Simulation summary

According to r2SCAN+SOC, hexagonal YCuZn intermetallic (P-62m, #189) (remark: doubtful: it includes the strain energy of another functional's geometry) has an E_f of -0.35 eV/atom. At the optB88-vdW level, cubic lithium copper silicide (LiCu2Si) (Fm-3m, #225) (remark: doubtful: it includes the strain energy of another functional's geometry) shows an E_f of -0.17 eV/atom. At the PBEsol level, orthorhombic ordered Zr0.5Ti0.5O2 (Pmn21, #31) shows an E_f of -3.23 eV/atom. When ZrTiO4 (orthorhombic alpha-PbO2 type, disordered, Pbcn) is measured, the formation enthalpy is -2015 kJ/mol (powder, 298 K, oxide-melt solution calorimetry with tabulated oxide enthalpies). At the PBEsol level, Ag6Cu (R-3m) shows an E_f of 0.04 eV/atom. According to HSE06+D3(BJ), a sheet of Ti2Sn3S6Se4 (C2/m) (1 layer) (remark: doubtful: it includes the strain energy of another functional's geometry) has an E_f of -0.67 eV/atom. According to WC, tetragonal RuCo2Ni2Al5 intermetallic (P4mm, #99) (remark: doubtful: it includes the strain energy of another functional's geometry) has an E_f of -0.63 eV/atom. At the PET-OMat-S (machine-learned potential) level, orthorhombic ReMoAu10 intermetallic (Imm2, #44) shows an E_f of 0.28 eV/atom. At the r2SCAN level, orthorhombic FeCo5Ni6 intermetallic (Immm, #71) shows an E_f of -0.05 eV/atom.